Calculated properties

Crystal	Space group	System	measured	Method	Result
Ni3Ga	P63/mmc	-	-	DFT-r2SCAN	V_zz(Ni) -2.81 ×10²¹ V/m²; asymmetry parameter of the electric field gradient at Ni 0.32; absolute value of eQV_zz/h at the nickel nucleus 11.0 MHz; max. NQR freq. (Ni) 5.60 MHz; V_zz(Ga) -0.94 ×10²¹ V/m²; asymmetry parameter of the electric field gradient at Ga 0.39
SnAu₂F₈	#2	-	-	r2SCAN+rVV10	in-plane electron mass 3.3 m_e; density of states effective mass for electrons 10 m_e; CB effective density of states at 300 K 8.3e+20 cm⁻³; spacing of the two lowest CBs 1.70 eV; effective mass of a hole (m*_h) 16 m_e; in-plane m_h* 16 m_e
Mn₂HPO₃F₂	#62	-	-	DFT-HSE06	computed bandgap energy 5.88 eV
Ag₂SbSiTe₄	#42	-	-	r2SCAN+rVV10	computed SOC-corrected band gap 0.00 eV
Pu₂BrCl₅	#6	-	-	r2SCAN+U	average QTAIM atomic volume of Pu 19.5 Å³; average QTAIM atomic volume of Br 31.8 Å³; average QTAIM atomic volume of Cl 26.6 Å³
TiO₅Se	#15	-	-	DFT-r2SCAN	electron eff. mass (3° off the (100) normal) 1.9 m_e; effective electron mass at 3° to the c direction 16 m_e; m_e*[010] 45 m_e
TiPbO₃	#9	-	TiPbO3 (P4mm): refractive index 2.6676 (at 632.8 nm, in the basal plane, 298 K)	r2SCAN shifted to the HSE06 gap	refractive index n at 9° from [100] (λ = 589 nm) 2.32; refractive index along the b axis at 589 nm 2.46; refractive index (589 nm, nearly ⊥ ab plane) 2.48
GeCl₄	#14	-	-	r2SCAN+rVV10	valence-band separation E_v1 − E_v2 0.00 eV
Au₂PdBa	#166	-	-	DFT-r2SCAN	density of states at the Fermi energy including spin-orbit interaction 0.53 per eV per atom
alpha-VSr₂O₄	#139	-	bulk modulus 135 GPa (powder, Vinet fit)	r2SCAN+U	bulk modulus B_0 129 GPa
CoFr₃Br₅	#140	-	-	r2SCAN+U+rVV10	valence-band hole effective mass within the ab plane 2.4 m_e; hole effective mass along the c axis 17 m_e
ScAgSeS	#160	-	-	DFT-r2SCAN	density of states effective mass for electrons 2.8 m_e; CB effective density of states at 300 K 1.2e+20 cm⁻³; spacing of the two lowest CBs 1.32 eV; effective mass of a hole (m*_h) 0.58 m_e; hole density-of-states effective mass 0.97 m_e; effective density of states for holes at T = 300 K 2.4e+19 cm⁻³
EuMgAg5	I-4m2	-	-	DFT-r2SCAN	Eu 5d electron count per atom (filled states) 1.9; occupied Eu 5d band center relative to the Fermi level -2.70 eV; Eu 4f electron count per atom (filled states) 6.9; occupied Eu 4f band center relative to the Fermi level -0.35 eV; Ag 4d electron count per atom (filled states) 9.8; occupied Ag 4d band center relative to the Fermi level -4.97 eV
Sn₃TiCa₄Si₄O₂₀	#2	-	-	DFT-HSE06	computed SOC-corrected band gap 5.15 eV
MnNaBr₃	#40	-	-	r2SCAN+U+rVV10	magnetic moment per atom 0.00 Bohr magnetons per atom
Mg5Pd4In4	I4/m	-	-	DFT-r2SCAN	plasma frequency 5.24 eV; v_F,rms 8.34 ×10⁵ m/s; ρλ 16.3 ×10⁻¹⁶ Ω m²; lowest free-carrier plasma energy 4.58 eV; Drude plasma energy (maximum over directions) 6.36 eV; electrical resistivity times electron mean free path (ρ·λ) for transport along the best axis 12.0 ×10⁻¹⁶ Ω m²
Fe₆Y₁₂Sb	#204	-	-	DFT-r2SCAN	density of states at the Fermi energy including spin-orbit interaction 0.90 per eV per atom
Ni₂MoWP₄	#187	-	-	DFT-r2SCAN	ρλ figure of merit along the worst transport axis 21.4 ×10⁻¹⁶ Ω m²
InCu₄Gd	#216	Mössbauer hyperfine parameters of 155Gd	-	DFT-r2SCAN	Gd IS (vs. SmPd₃ source) 0.30 mm/s; gadolinium nuclear quadrupole coupling e²Qq -0.01 mm/s
Sn₃RhY₃Ge₂	#189	-	-	DFT-r2SCAN	V/N 22.6 Å³ per atom
Ni₂Ti₃VP₆O₂₄	#1	-	-	DFT-HSE06	size of the largest magnetic moment inside any nickel atomic sphere 1.78 Bohr magnetons; size of the largest magnetic moment inside any vanadium atomic sphere 1.52 Bohr magnetons; size of the largest magnetic moment inside any titanium atomic sphere 0.69 Bohr magnetons
Li2MnI4	I-42m	-	-	r2SCAN+U+rVV10	mean Bader charge on lithium atoms 0.90 e; mean Bader charge on manganese atoms 1.14 e; mean Bader charge on iodine atoms -0.73 e
Ba4AgAu	P4/mmm	-	-	DFT-r2SCAN	unscreened free-carrier plasma energy ħω_p 2.89 eV; minimum Drude plasma frequency over polarization directions 2.70 eV; lowest plasmon frequency 7.90 eV; plasmonic quality factor −ε_1/ε_2 at 633 nm 1.0; solar absorptivity of the opaque material 47 %; daylight transmittance of a 10 nm film 67 %
Zn₅CoTi₆	#71	-	-	DFT-r2SCAN	minimum Ti–Co interatomic distance 2.62 angstrom; minimum Ti–Zn interatomic distance 2.67 angstrom
IrRh₂Ni	#47	-	-	DFT-r2SCAN	computed SOC-corrected band gap 0.00 eV
CoLa₃Sb	#62	-	-	r2SCAN+rVV10	magnetic moment per atom 0.00 Bohr magnetons per atom
ZnCu₃Ca₃	#12	-	-	DFT-r2SCAN	CIELAB lightness L* 86; a* -3; color parameter b* 8; CIELAB chroma C* 8
NbTi₂O₆	#162	-	-	r2SCAN+U shifted to the HSE06 gap	long-wavelength index of refraction 2.92; electronic contribution to the dielectric constant 8.55; real part of the complex refractive index at 589 nm 2.44; Δn (long-wavelength limit) 0.845; birefringence at 589 nm 0.384; direct absorption onset at α = 1 μm⁻¹ 1.15 eV
V2CSb	R-3m	-	-	DFT-r2SCAN	unscreened free-carrier plasma energy ħω_p 4.02 eV; minimum Drude plasma frequency over polarization directions 1.76 eV; lowest plasmon frequency 17.45 eV; plasmonic quality factor −ε_1/ε_2 at 633 nm 0.35; solar absorptivity of the opaque material 38 %; daylight transmittance of a 10 nm film 24 %
Sn₄Zn₃PtSr₂	#115	-	-	DFT-r2SCAN	CIELAB lightness L* 79; a* -3; color parameter b* 0.00; CIELAB chroma C* 3
K₂PtP₂O₈	#147	-	-	DFT-r2SCAN	m_n* parallel to the (001) plane 14 m_e
Sr2Ni5Cu5	Pmmm	-	-	DFT-r2SCAN	elastic modulus c44 44.6 GPa; elastic modulus c55 53.2 GPa; elastic modulus c66 62.6 GPa